Simulation summary

Formula & Symmetry & Case & Method & Remark & Heat of formation [eV atom⁻¹] & experimental value \\
\hline
Hf7TiC5 & Cm & - & revTPSS & doubtful: it includes the strain energy of another functional's geometry & -0.90 & - \\
Al$_{4}$Sb$_{3}$As & P$\bar{4}$3m & - & PET-OMat-S+D3(BJ) (machine-learned potential) & - & -0.13 & - \\
In$_{2}$PSb & R3m & - & DFT-PBE & - & -0.12 & - \\
Cu3VSeS3 & R3m & - & PET-OMat-S (machine-learned potential) & - & -0.59 & - \\
ZrSn$_{2}$PtSe$_{8}$ & P2/m & - & LAK & doubtful: it includes the strain energy of another functional's geometry & -0.60 & - \\
PtNi$_{6}$ & C2/m & - & DFT (LDA) & - & 0.00 & - \\
Ga$_{3}$NPAs & P3m1 & - & DFT-PBE & - & -0.15 & - \\
ZrPtSi & F$\bar{4}$3m & - & SCAN & doubtful: it includes the strain energy of another functional's geometry & -1.29 & - \\
GeBi$_{2}$Te$_{4}$ & R3m & two-dimensional structure, 1 ML & DFT-r2SCAN & doubtful: it includes the strain energy of another functional's geometry & -0.16 & - \\
CaZn$_{5}$ & P6/mmm & - & DFT-PBEsol & - & -0.23 & formation enthalpy = -138.1 kJ/mol (ξ) \\
Cs$_{2}$AgAuI$_{3}$Cl$_{3}$ & Fmm2 & - & DFT (LDA) & doubtful: it includes the strain energy of another functional's geometry & -1.07 & - \\
NbAu$_{3}$ & Fm$\bar{3}$m & - & MACE-MPA-0 (machine-learned potential) & - & 0.00 & - \\
PbLi$_{2}$Sn & Fm$\bar{3}$m & - & DFT-PBE & - & -0.31 & - \\
TaNbC$_{2}$ & P4/mmm & - & MACE-MPA-0 (machine-learned potential) & - & -0.59 & - \\
tetragonal lithium indium oxide & - & - & DFT-r2SCAN & - & -1.95 & - \\
HfZrO$_{4}$ (HZO) & Pc & - & SevenNet-0 (machine-learned potential) & - & -3.46 & - \\
Ta$_{3}$WGe$_{4}$Si$_{4}$ & Cm & - & DFT-PBEsol & - & -0.35 & - \\
α-quartz silica & P3$_{1}$21 & - & SevenNet-l3i5+D3(BJ) (machine-learned potential) & - & -2.82 & formation enthalpy = -910.9 kJ/mol (low quartz (α-quartz), 298 K) \\
AlB$_{3}$N$_{2}$P$_{2}$ & Cm & two-dimensional structure, 1 ML & PBE+D3(BJ) & - & -0.26 & - \\
ScInO$_{3}$ & R3c & - & DFT-r2SCAN & - & -2.81 & - \\
BaSrZrTiO$_{6}$ & Pmmm & - & DFT-PBE & - & -3.16 & - \\
TeMoO$_{6}$ & P4mm & - & LAK & doubtful: it includes the strain energy of another functional's geometry & -1.55 & - \\
Li$_{3}$PS$_{4}$ (lithium thiophosphate) & I$\bar{4}$2m & - & DFT (LDA) & - & -1.04 & - \\
GeBiSbSe$_{4}$ & R3m & two-dimensional structure, 1 ML & rSCAN & doubtful: it includes the strain energy of another functional's geometry & -0.26 & - \\
tetragonal SrHfO3 & I4/mcm & - & DFT-PBEsol & - & -3.51 & SrHfO3 (Pnma): formation enthalpy = -1784 kJ/mol (298 K, Kubaschewski's thermochemical tables) \\
SnPtS4 & C2/m & sheet, 1 layer & rev-vdW-DF2 & - & -0.44 & - \\
In$_{3}$Ga$_{3}$Se$_{4}$Te$_{2}$ & Cm & - & revPBE+D3(BJ) & doubtful: it includes the strain energy of another functional's geometry & -0.42 & - \\
TaNbW2SeS7 & Pm & - & r²SCAN+rVV10 & doubtful: it includes the strain energy of another functional's geometry & -1.05 & - \\
SnSb2Se2Te2 & R3m & sheet, 1 layer & rVV10 & - & -0.18 & - \\
Sb$_{2}$Te$_{3}$ (antimony telluride) & Pnma & - & PET-OMAD-S+D3(BJ) (machine-learned potential) & - & -0.08 & Sb2Te3 (R-3m): formation enthalpy = -56.49 kJ/mol, or -0.1171 eV/atom (273 K, metal solution calorimetry) \\
Al$_{4}$PAs$_{3}$ & Cm & - & DFT (LDA) & doubtful: it includes the strain energy of another functional's geometry & -0.49 & - \\
Sc6TiAlN8 & Fm-3m & - & DFT (LDA) & doubtful: it includes the strain energy of another functional's geometry & -2.14 & - \\